OOsPY in P4/nmm, no. 129 by r²SCAN → average volume per atom 15.7 A^3/atom
AuCo2Nb2 in P4/mbm, no. 127 by r²SCAN → average volume per atom 14.8 A^3/atom
CaF6Rb2Zn in Fm-3m, no. 225 by r²SCAN → average volume per atom 15.6 A^3/atom
MoMnRh2 in I4/mmm by r²SCAN → average volume per atom 14.1 A^3/atom
SrAgAu2Ga in I-4m2 by r²SCAN → average volume per atom 22.4 A^3/atom
ordered Na0.8Li0.2Br in C2/m, no. 12 by r²SCAN+rVV10 → average volume per atom 24.6 A^3/atom
Sr2PdPt3Sn4 in P-4m2 by r²SCAN → average volume per atom 23.2 A^3/atom
low-temperature ludwigite BFe3O5 by r²SCAN+U → average volume per atom 10.0 A^3/atom [measured: BFe3O5 (Pbam): volume 9.94 Å³/atom (diffraction)]
Br7Sb3Se in P3m1, no. 156 by r²SCAN+rVV10 → average volume per atom 32.2 A^3/atom
AlMgScZn in F-43m, no. 216 by r²SCAN → average volume per atom 18.3 A^3/atom
Rb2Ca2AsP in P4mm by r²SCAN+rVV10 → average volume per atom 33.4 A^3/atom
Rb2HgNp3S8 in R3m by r²SCAN+rVV10 → average volume per atom 32.4 A^3/atom